perovskite KZnF3 in Pm-3m was studied in GGA-PBE, where its E<sub>form</sub> equals -2.54 eV atom⁻¹.

cubic Cs<sub>2</sub>SnBr<sub>6</sub> (structure from r2SCAN with the rVV10 vdW correction) was studied in r2SCANh, where its calculated energy band gap equals 2.32 eV.

As measured, Na2S (Fm-3m) has a C44 of 21.3 GPa (antifluorite). Within HSE06+D3, antifluorite Na2S in Fm-3m is found to have an elastic constant C<sub>33</sub> of 62.8 GPa, an elastic constant C<sub>44</sub> of 21.1 GPa and an elastic constant C<sub>66</sub> of 21.1 GPa.

When Gd3Ga5O12 (Ia-3d) is measured, a = 12.383 Å (garnet, single crystal, Czochralski-grown, slightly contaminated during growth). Gd3Ga5O12 in Ia-3d was studied in PBE+D3, where its cell length a equals 12.427 Å.

In experiments on Lu (P63/mmc), the C33 is 80.86 GPa (hcp, single crystal, 300 K, adiabatic), the C44 is 26.8 GPa (295 K, measured values compiled by Hearmon) and the C66 is 27.1 GPa (hcp, single crystal, 300.1 K). Lu in P63/mmc was studied in HSE, where its elastic constant C<sub>33</sub> equals 113 GPa, its elastic constant C<sub>44</sub> equals 37.4 GPa and its elastic constant C<sub>66</sub> equals 32.7 GPa.

Within PBE0, Ti<sub>2</sub>SnC MAX phase is found to have an elastic constant C<sub>33</sub> of 303 GPa, an elastic constant C<sub>44</sub> of 105 GPa and an elastic constant C<sub>66</sub> of 111 GPa.

Within r²SCAN, NbAu2 in P6/mmm is found to have an E<sub>form</sub> of -0.17 eV atom⁻¹.

Within HSE06+D3, LaTi2Al20 in Fd-3m is found to have a magnetization M of 0.00 μ_B/atom.

Mo<sub>3</sub>Sb<sub>7</sub> in Im-3m was studied in optB86b-vdW, where its magnetization M equals 0.00 μ_B/atom.

huntite-type GdFe<sub>3</sub>(BO<sub>3</sub>)<sub>4</sub> was studied in r²SCAN, where its elastic constant C<sub>33</sub> equals 214 GPa, its elastic constant C<sub>44</sub> equals 48.7 GPa and its elastic constant C<sub>66</sub> equals 72.6 GPa.

zircon-type YAsO<sub>4</sub> was studied in MS2, where its E<sub>form</sub> equals -2.55 eV atom⁻¹.

In the lab, SnP2S6 (R3) shows a band gap of 2.3 eV (layered rhombohedral R3, single crystal, UV-Vis-NIR transmission). Within mTASK, SnP2S6 in R3 (on the r2SCAN+rVV10 structure) is found to have a calculated energy band gap of 2.35 eV.

As measured, BiSI (Pnma) has a volume of 29.62 Å³/atom (diffraction). Within r²SCAN, demicheleite-(I) (BiSI) is found to have a volume of 32.8 Å³ per atom.

Measurements on FeAl (Pm-3m) find a Young's modulus of 259 GPa (B2). Within r2SCAN+D4, CsCl-type FeAl is found to have a G (polycrystalline average) of 65.1 GPa, an isotropic modulus of elasticity E of 163 GPa, a polycrystalline Poisson's ratio ν of 0.253, an elastic constant C<sub>11</sub> of 117 GPa, an elastic constant C<sub>12</sub> of 94.1 GPa and an elastic constant C<sub>13</sub> of 88.5 GPa.

orthorhombic BeSiN<sub>2</sub> in Pna2<sub>1</sub> was studied in r²SCAN, where its E<sub>coh</sub> equals 5.91 eV atom⁻¹.

Experiment gives InSb (F-43m) a highest zone-centre phonon of 184.8 cm⁻¹. InSb-I was studied in optB86b-vdW (remark: without LO-TO splitting), where its highest optical phonon frequency at Γ equals 170 cm-1.

Within r²SCAN, Th<sub>7</sub>Rh<sub>3</sub> in P6<sub>3</sub>mc is found to have a magnetization M of 0.00 μ_B/atom.

monoclinic Cu2GeS3 in Cc was studied in r2SCAN+rVV10, where its volume equals 18.1 Å³ per atom.

Within revPBE, monticellite (CaMgSiO<sub>4</sub>) in Pnma is found to have an elastic constant C<sub>33</sub> of 198 GPa, an elastic constant C<sub>44</sub> of 52.4 GPa and an elastic constant C<sub>66</sub> of 46.2 GPa.

When Ta2C (P-3m1) is measured, the formation enthalpy is -210 kJ/mol (298.15 K). α-Ta<sub>2</sub>C was studied in BLYP, where its E<sub>form</sub> equals -0.54 eV atom⁻¹.

Within HSE06, corrected for spin-orbit coupling, half-Heusler ZrCoSb in F-43m is found to have a calculated minimum direct band gap of 2.44 eV.

When CaSi2B2O8 (Pnma) is measured, a = 8.038, b = 7.73, c = 8.752 Å (diffraction, on the paper's own axes). Within r2SCAN+rVV10, danburite (CaSi<sub>2</sub>B<sub>2</sub>O<sub>8</sub>) is found to have a cell length a of 7.987 Å, a unit-cell parameter b of 7.721 Å and a unit-cell parameter c of 8.746 Å.

Experiment gives Rb2S (Fm-3m) a formation enthalpy of -1.22 eV/atom (cubic, 298 K). antifluorite Rb<sub>2</sub>S in Fm-3m was studied in BEEF-vdW, where its E<sub>form</sub> equals -1.07 eV atom⁻¹.

V2AlC MAX phase in P63/mmc was studied in r2SCAN, at 300 K with vibrations, where its volume equals 11.9 Å³ per atom.

As measured, PbS (Fm-3m) has a smallest direct gap of 0.41 eV (rocksalt, 300 K). Within revTPSS, galena (PbS) in Fm-3m is found to have a calculated minimum direct band gap of 0.39 eV.

KPb<sub>2</sub>Cl<sub>5</sub> in P2<sub>1</sub>/c was studied in PBEsol, harmonic, on the crystal relaxed again in that (remark: it relaxed far from the starting structure; without LO-TO splitting), where its highest optical phonon frequency at Γ equals 213 cm-1.

In experiments on Ba2YCu4O8 (Cmmm), a = 3.871, b = 27.231, c = 3.84 Å (295 K, diffraction, on the paper's own axes). Within r²SCAN, Y-124 (Ba<sub>2</sub>YCu<sub>4</sub>O<sub>8</sub>) is found to have a cell length a of 3.859 Å, a unit-cell parameter b of 27.075 Å and a unit-cell parameter c of 3.858 Å.

Measurements on Cu2MnIn (Fm-3m) find a = 6.187 Å (Cu2MnAl type). Within r2SCAN0, Cu<sub>2</sub>MnIn in Fm-3m is found to have a cell length a of 6.251 Å.

Experimentally, Ba2BiInSe5 (Cmc21) has an optical gap of 1.4 eV (powder, 298 K, diffuse reflectance). Ba<sub>2</sub>BiInSe<sub>5</sub> in Cmc2<sub>1</sub> (structure from r2SCAN with the rVV10 vdW correction) was studied in G0W0 and the Wannier-Mott model, for the lowest exciton, which may be dark or indirect (remark: estimated for the indirect exciton, with the direct one at 2.32 eV, and with the binding by the Wannier–Mott model), where its calculated optical gap E<sub>opt</sub> equals 2.03 eV.

As measured, ZrO2 (Fm-3m) has a = 5.065 Å (cubic). cubic ZrO2 in Fm-3m was studied in MS2, where its cell length a equals 5.084 Å.

In the lab, Ca3Al2Si3O12 (Ia-3d) shows a volume of 10.39 Å³/atom (diffraction). Ca<sub>3</sub>Al<sub>2</sub>Si<sub>3</sub>O<sub>12</sub> garnet was studied in GGA-PBEsol, where its volume equals 10.4 Å³ per atom.

Experimentally, Cs3Cu2I5 (Pnma) has a = 10.147, b = 11.675, c = 14.386 Å (diffraction, on the paper's own axes). Within DFT-LDA, Cs<sub>3</sub>Cu<sub>2</sub>I<sub>5</sub> in Pnma (remark: it relaxed far from the starting structure) is found to have a cell length a of 9.787 Å, a unit-cell parameter b of 11.255 Å and a unit-cell parameter c of 13.736 Å.